Simulation summary

[PET-OMAD-S (machine-learned potential)] LiC₆ (P6/mmm): volume = 8.4 Å³ per atom
[SevenNet-0 (machine-learned potential)] WHfLi₂O₆ (R3), -1.5% strain applied along the [0001] axis: volume = 11.0 Å³ per atom
[r2SCAN] γ-ZrH (P42/mmc), at 3 GPa: volume = 12.8 Å³ per atom [measured: ZrH (P42/mmc) at ambient pressure: volume 13.01 Å³/atom (diffraction)]
[PBE] GaAlIn₂As₄ (Pm), +0.75% biaxial strain parallel to (010): volume = 26.7 Å³ per atom
[PBEsol] B2 TlCl: volume = 26.7 Å³ per atom [measured: volume 29.68 Å³/atom (diffraction)]
[PBE+D3(BJ)] MgCaAsI (Pmm2), +1% biaxial strain parallel to (001): volume = 36.1 Å³ per atom
[PET-OMat-S (machine-learned potential)] NbTaP₂ (Imm2): volume = 16.0 Å³ per atom
[PBEsol+D3(BJ)] Ga₃PAs₂ (Imm2): volume = 21.6 Å³ per atom
[PBE+D3(BJ)] WSSe (R3m): volume = 18.5 Å³ per atom
[PET-MAD-S 1.6 (machine-learned potential)] MgGeO₃ (C2/m): volume = 10.8 Å³ per atom [measured: MgGeO3 (C2/c): volume 10.88 Å³/atom (293 K, diffraction)]
[PET-OMat-S (machine-learned potential)] AlScN₂ (C2/m), -1% strain applied along the [001] axis: volume = 10.0 Å³ per atom
[r2SCAN] Bi2FeAlO6 (R3) (remark: not the ground state): volume = 11.8 Å³ per atom